First-principles data

Within r²SCAN, B2 RuV (Pm-3m) (under an applied pressure of 12 GPa) is found to have a lattice constant a of 2.946 Å, a density of 9.871 g/cm³, a mean distance to the nearest neighbour of 2.551 Å, a shortest distance from V to its first shell of neighbours of 2.551 Å, a longest distance from V to its first shell of neighbours of 2.551 Å and a change in volume of -3.975 %. In the lab, RuV (Pm-3m) at ambient pressure shows a = 3.003 Å (polycrystal, X-ray diffraction).